Simulation summary

[DFT-HSE06] AgLuSe₂ [R3̄m, No. 166]: calculated smallest direct band-gap energy Eg,dir = 3.23 eV, mass per unit volume = 7.74 g/cm^3 [experimental value: AgLuSe2 (orthorhombic, AgErSe2 type, P212121): density 7.64 g/cm³ (X-ray density)]
[r2SCAN+rVV10] K3Ba2Bi3 [I4cm]: calculated smallest direct band-gap energy Eg,dir = 0.55 eV
[DFT-HSE06] alpha-sodium antimony disulfide: calculated smallest direct band-gap energy Eg,dir = 1.31 eV [experimental value: NaSbS2 (alloy, Fm-3m): smallest direct gap 2.0 eV (film, optical absorption)]
[DFT-HSE06] double perovskite UCaSr₂O₆: calculated smallest direct band-gap energy Eg,dir = 4.17 eV
[PBE0] CsTaB2O6 [Cm]: calculated smallest direct band-gap energy Eg,dir = 6.23 eV, calculated SOC-corrected band gap = 5.76 eV, mass per unit volume = 4.88 g/cm^3
[DFT-HSE06] rock-salt silver chloride: calculated smallest direct band-gap energy Eg,dir = 4.62 eV [experimental value: smallest direct gap 5.15 eV]
[DFT-HSE06] Al₂Ca₅Sb₆ [Pbam, No. 55]: calculated smallest direct band-gap energy Eg,dir = 0.63 eV, calculated SOC-corrected band gap = 0.56 eV [experimental value: optical gap 0.65 eV (Ca5Ga2As6 type, optical absorption)]
[HSE06+D3] KLi₂CO₃F [P6₃22, No. 182]: calculated smallest direct band-gap energy Eg,dir = 7.02 eV, mass per unit volume = 2.25 g/cm^3, formation energy with respect to competing phases = 7 meV per atom
[DFT-HSE06] BiBr2F [Cmcm]: calculated smallest direct band-gap energy Eg,dir = 2.42 eV
[DFT-HSE06] Cs2LiGaF6 [P-3m1]: calculated smallest direct band-gap energy Eg,dir = 8.81 eV
[DFT-HSE06] Pb₃CN₂S₂ [C2/m, No. 12]: calculated smallest direct band-gap energy Eg,dir = 2.38 eV
[DFT-HSE06] GaSrNaH₆ [F4̄3m, No. 216]: calculated smallest direct band-gap energy Eg,dir = 3.22 eV
[DFT-HSE06] Cs₃Ta₃O₁₂B₂ [P31m, No. 157]: calculated smallest direct band-gap energy Eg,dir = 4.62 eV, calculated SOC-corrected band gap = 4.38 eV
[DFT-HSE06] RbCsCl₂F₂ [I4mm, No. 107]: calculated smallest direct band-gap energy Eg,dir = 4.71 eV
[DFT-HSE06] spinel cadmium indate [Fd3̄m, No. 227]: calculated smallest direct band-gap energy Eg,dir = 2.61 eV
[DFT-HSE06] SrPbCl4 [Pmn21]: calculated smallest direct band-gap energy Eg,dir = 4.96 eV
[DFT-HSE06] antimony sulfochloride [Pm, No. 6]: calculated smallest direct band-gap energy Eg,dir = 2.84 eV
[DFT-HSE06] thallium thiocyanate [Pbcm, No. 57]: calculated smallest direct band-gap energy Eg,dir = 3.06 eV
[DFT-HSE06] SnKCsClF₃ [C2/m, No. 12]: calculated smallest direct band-gap energy Eg,dir = 4.97 eV
[DFT-HSE06] TaCu₃Te₂S₂ [Cmm2, No. 35]: calculated smallest direct band-gap energy Eg,dir = 2.46 eV
[DFT-HSE06] Cs2PdC2 [P-3m1]: calculated smallest direct band-gap energy Eg,dir = 2.65 eV
[DFT-r2SCAN] Ac₂NaCsO₄ [P6̄m2, No. 187]: calculated smallest direct band-gap energy Eg,dir = 3.49 eV
[DFT-HSE06] LuBiI3Br3 [R3]: calculated smallest direct band-gap energy Eg,dir = 4.01 eV
[DFT-HSE06] BiNa₂K [Fm3̄m, No. 225]: calculated smallest direct band-gap energy Eg,dir = 0.53 eV
[DFT-HSE06] CuKTe₂ [P4/mbm, No. 127]: calculated smallest direct band-gap energy Eg,dir = 1.07 eV
[DFT-HSE06] CdNaP [P4/nmm, No. 129]: calculated smallest direct band-gap energy Eg,dir = 0.92 eV, mass per unit volume = 4.14 g/cm^3
[DFT-HSE06] YLuS₃ [Imm2, No. 44]: calculated smallest direct band-gap energy Eg,dir = 2.97 eV
[DFT-HSE06] double perovskite MoCaBa₂O₆: calculated smallest direct band-gap energy Eg,dir = 3.51 eV
[r2SCAN+rVV10] cesium orthovanadate [Imm2, No. 44]: calculated smallest direct band-gap energy Eg,dir = 4.26 eV
[DFT-HSE06] Zr₂HfN₄ [R3̄m, No. 166]: calculated smallest direct band-gap energy Eg,dir = 2.39 eV, calculated SOC-corrected band gap = 2.02 eV
[DFT-HSE06] AcNbO4 [I41/a]: calculated smallest direct band-gap energy Eg,dir = 6.07 eV
[DFT-HSE06] indium fluoride [R3̄c, No. 167]: calculated smallest direct band-gap energy Eg,dir = 6.32 eV, mass per unit volume = 4.33 g/cm^3, formation energy with respect to competing phases = -892 meV per atom [experimental value: band gap 8.2 eV, density 4.39 g/cm³ (hexagonal, 298 K)]